Computed values

Formula & Space group & expt. & Functional & Remark & Result \\
\hline
monoclinic MgCd$_2$ZnS$_4$ & Pm & - & SevenNet-0 (machine-learned potential) & - & shear modulus (Hill average) 19.46 GPa; Young's modulus (Hill average) 52.26 GPa; Poisson's ratio (Hill average) 0.343 \\
tetragonal Zr$_2$Hf$_2$CN$_3$ & I4/mmm & - & PET-OMAD-S (machine-learned potential) & - & shear modulus (Hill average) 153.7 GPa; Young's modulus (Hill average) 380.8 GPa; highest zone-centre vibration of the computed cell 595.4 cm⁻¹; energy of mixing from ZrHfN2 and ZrHfC2 in the P4/mmm structure -40.93 meV/atom \\
trigonal YScInN$_3$ & P3m1 & - & PET-OMAD-S (machine-learned potential) & - & shear modulus (Hill average) 98.06 GPa; Young's modulus (Hill average) 248.2 GPa; elastic constant C11 335.3 GPa; elastic constant C12 109.4 GPa; elastic constant C13 93.33 GPa; elastic constant C33 324.9 GPa \\
monoclinic TaNbC & Cm & - & PET-OMAD-S (machine-learned potential) & - & shear modulus (Hill average) 121.5 GPa; Young's modulus (Hill average) 312.9 GPa; Poisson's ratio (Hill average) 0.288 \\
orthorhombic Ga$_5$P$_2$As$_3$ & Imm2 & - & MACE-MPA-0 (machine-learned potential) & - & shear modulus (Hill average) 39.41 GPa; Young's modulus (Hill average) 100.2 GPa; Poisson's ratio (Hill average) 0.271; Vickers hardness (empirical estimate) 5.952 GPa; longitudinal speed of sound in a polycrystal 5.170 km/s; transverse speed of sound in a polycrystal 2.897 km/s \\
NaSc₂AgO₄ & #12 & - & MACE-MPA-0+D3(BJ) (machine-learned potential) & - & shear modulus (Hill average) 44.51 GPa; Young's modulus (Hill average) 118.1 GPa \\
monoclinic ScAlIn$_2$O$_6$ & Cm & - & MACE-MPA-0 (machine-learned potential) & doubtful: this method may have relaxed the cell to another structure than the given one & shear modulus (Hill average) 47.92 GPa; Young's modulus (Hill average) 119.1 GPa; highest zone-centre vibration of the computed cell 741.6 cm⁻¹ \\
monoclinic BaSr$_2$Ca$_3$Hg$_4$ & Pm & - & MACE-MPA-0 (machine-learned potential) & - & shear modulus (Hill average) 10.79 GPa; Young's modulus (Hill average) 28.25 GPa; highest zone-centre vibration of the computed cell 130.8 cm⁻¹; energy of mixing from Sr3Ca3Hg4 and Ba3Ca3Hg4 in the Amm2 structure 2.222 meV/atom \\
monoclinic SnSi$_2$ & Cm & - & PET-OMAD-S (machine-learned potential) & - & shear modulus (Hill average) 32.33 GPa; Young's modulus (Hill average) 83.30 GPa; Poisson's ratio (Hill average) 0.288; Vickers hardness (empirical estimate) 4.882 GPa; longitudinal speed of sound in a polycrystal 5.228 km/s; transverse speed of sound in a polycrystal 2.852 km/s \\
Ti2TaNbSi8 & Pm & - & PET-MAD-S 1.6 (machine-learned potential) & - & shear modulus (Hill average) 96.31 GPa; Young's modulus (Hill average) 235.3 GPa; highest zone-centre vibration of the computed cell 453.6 cm⁻¹; energy of mixing from TiNbSi4 and TiTaSi4 in the P21/m structure -0.444 meV/atom; Poisson's ratio (Hill average) 0.222; longitudinal speed of sound in a polycrystal 6.863 km/s \\
monoclinic CoNiGeSi & P2$_1$ & - & SevenNet-l3i5 (machine-learned potential) & - & shear modulus (Hill average) 47.79 GPa; Young's modulus (Hill average) 132.4 GPa \\
trigonal MnFeNi & P3m1 & MnFeNi (alloy, Fm-3m): shear modulus = 76.1 GPa (293 K) & MEAM (force field) & - & shear modulus (Hill average) 55.27 GPa; Young's modulus (Hill average) 149.1 GPa; elastic constant C11 262.2 GPa; elastic constant C12 126.8 GPa; elastic constant C13 109.4 GPa; elastic constant C33 263.9 GPa \\
Cd4ZnTe5 & Imm2 & - & bond-order (force field) & - & shear modulus (Hill average) 17.82 GPa; Young's modulus (Hill average) 46.58 GPa \\
rhombohedral Sn$_2$Ge$_3$Si$_3$ & R3m & - & GFN1-xTB (tight binding) & - & shear modulus (Hill average) 28.06 GPa; Young's modulus (Hill average) 74.00 GPa; elastic constant C11 105.9 GPa; elastic constant C12 46.51 GPa; elastic constant C13 45.83 GPa; elastic constant C33 125.5 GPa \\
NiAgAl2 & R3m & - & EAM (force field) & doubtful: it relaxed to a cell whose proportions differ from the given one's by over 8% & shear modulus (Hill average) 36.17 GPa; Young's modulus (Hill average) 97.51 GPa; elastic constant C11 168.0 GPa; elastic constant C12 86.83 GPa; elastic constant C13 74.76 GPa; elastic constant C33 155.9 GPa \\
trigonal HgZn$_2$SeTe$_2$ & P3m1 & - & Stillinger-Weber (force field) & - & shear modulus (Hill average) 19.39 GPa; Young's modulus (Hill average) 51.96 GPa; elastic constant C11 77.90 GPa; elastic constant C12 40.62 GPa; elastic constant C13 40.21 GPa; elastic constant C33 90.86 GPa \\
rhombohedral CdSnP$_2$ (cadmium tin diphosphide) & R3m & - & MACE-MPA-0 (machine-learned potential) & - & shear modulus (Hill average) 14.47 GPa; Young's modulus (Hill average) 39.79 GPa; elastic constant C11 79.86 GPa; elastic constant C12 51.47 GPa; elastic constant C13 31.98 GPa; elastic constant C33 87.72 GPa \\
In3GaAs2N2 & Pm & - & PET-MAD-S 1.6 (machine-learned potential) & - & shear modulus (Hill average) 38.79 GPa; Young's modulus (Hill average) 101.5 GPa; highest zone-centre vibration of the computed cell 574.3 cm⁻¹; energy of mixing from In3GaN4 and In3GaAs4 in the Pm structure 148.8 meV/atom \\
rhombohedral Ga$_7$AsSb$_6$ & R3m & - & MACE-MPA-0 (machine-learned potential) & - & shear modulus (Hill average) 25.49 GPa; Young's modulus (Hill average) 65.29 GPa; elastic constant C11 90.45 GPa; elastic constant C12 32.63 GPa; elastic constant C13 25.57 GPa; elastic constant C33 98.42 GPa \\
TaNb5C2N4 & Cm & - & PET-OMat-S (machine-learned potential) & - & shear modulus (Hill average) 153.3 GPa; Young's modulus (Hill average) 388.6 GPa; highest zone-centre vibration of the computed cell 710.4 cm⁻¹; energy of mixing from Ta3CN2 and Nb3CN2 in the Amm2 structure -5.102 meV/atom; Poisson's ratio (Hill average) 0.268; longitudinal speed of sound in a polycrystal 7.567 km/s \\
monoclinic In$_4$Al$_2$P$_3$Sb$_3$ & Cm & - & PET-MAD-S 1.6 (machine-learned potential) & - & shear modulus (Hill average) 26.02 GPa; Young's modulus (Hill average) 67.50 GPa; Poisson's ratio (Hill average) 0.297; Vickers hardness (empirical estimate) 3.929 GPa \\
trigonal Ca$_3$Zn$_6$As$_3$BiP$_2$ & P31m & - & PET-OMat-S (machine-learned potential) & - & shear modulus (Hill average) 29.66 GPa; Young's modulus (Hill average) 75.13 GPa; highest zone-centre vibration of the computed cell 280.5 cm⁻¹; energy of mixing from CaZn2AsBi and CaZn2AsP in the P3m1 structure 4.602 meV/atom \\
Ga2SeS & P-6m2 & - & PBE+D3(BJ) & - & shear modulus (Hill average) 21.00 GPa; Young's modulus (Hill average) 52.05 GPa; elastic constant C11 101.3 GPa; elastic constant C12 28.02 GPa; elastic constant C13 11.50 GPa; elastic constant C33 36.88 GPa \\
trigonal MgZnCd$_4$O$_6$ & P3m1 & - & MACE-MPA-0 (machine-learned potential) & - & shear modulus (Hill average) 23.48 GPa; Young's modulus (Hill average) 65.12 GPa; elastic constant C11 122.2 GPa; elastic constant C12 73.42 GPa; elastic constant C13 80.34 GPa; elastic constant C33 162.1 GPa \\
monoclinic SnSi$_2$CGe$_2$ & Cm & - & PET-MAD-S 1.6 (machine-learned potential) & - & shear modulus (Hill average) 52.31 GPa; Young's modulus (Hill average) 131.9 GPa; Poisson's ratio (Hill average) 0.261; Vickers hardness (empirical estimate) 7.898 GPa; longitudinal speed of sound in a polycrystal 5.742 km/s; transverse speed of sound in a polycrystal 3.264 km/s \\
Sn2GeSiO8 & P2/m & - & r2SCAN meta-GGA & - & shear modulus (Hill average) 127.6 GPa; Young's modulus (Hill average) 325.9 GPa; Poisson's ratio (Hill average) 0.277; longitudinal speed of sound in a polycrystal 8.112 km/s; transverse speed of sound in a polycrystal 4.505 km/s; elastic Debye temperature 687.5 K \\
monoclinic WMoSi$_4$ & C2/m & - & MACE-MPA-0 (machine-learned potential) & - & shear modulus (Hill average) 188.1 GPa; Young's modulus (Hill average) 460.6 GPa \\
ZnCdO2 & P-4m2 & - & SevenNet-l3i5 (machine-learned potential) & - & shear modulus (Hill average) 26.00 GPa; Young's modulus (Hill average) 72.50 GPa; energy of mixing from ZnO and CdO in the F-43m structure 23.99 meV/atom; Poisson's ratio (Hill average) 0.394; longitudinal speed of sound in a polycrystal 4.990 km/s; transverse speed of sound in a polycrystal 2.088 km/s \\
WMoGeSi3 & Amm2 & - & SevenNet-l3i5 (machine-learned potential) & - & shear modulus (Hill average) 94.21 GPa; Young's modulus (Hill average) 246.7 GPa \\
Hf3Zr2TiN6 & P2/m & - & PET-OMat-S (machine-learned potential) & - & shear modulus (Hill average) 135.3 GPa; Young's modulus (Hill average) 342.4 GPa; highest zone-centre vibration of the computed cell 560.9 cm⁻¹; energy of mixing from HfTiN2 and HfZrN2 in the P2/m structure 14.14 meV/atom; Poisson's ratio (Hill average) 0.265; longitudinal speed of sound in a polycrystal 6.445 km/s \\
B1 gallium monoarsenide & - & GaAs (F-43m): shear modulus = 47 GPa (polycrystal, 298 K); GaAs (zincblende, F-43m): Young's modulus = 120 GPa & GFN1-xTB (tight binding) & - & shear modulus (Hill average) 24.63 GPa; Young's modulus (Hill average) 66.12 GPa; elastic constant C11 130.8 GPa; elastic constant C12 39.51 GPa; elastic constant C44 15.87 GPa \\
cubic MgZn$_3$O$_4$ & P-43m & - & PET-OMat-S (machine-learned potential) & - & shear modulus (Hill average) 42.79 GPa; Young's modulus (Hill average) 115.1 GPa; energy of mixing from ZnO and MgO in the F-43m structure -7.977 meV/atom \\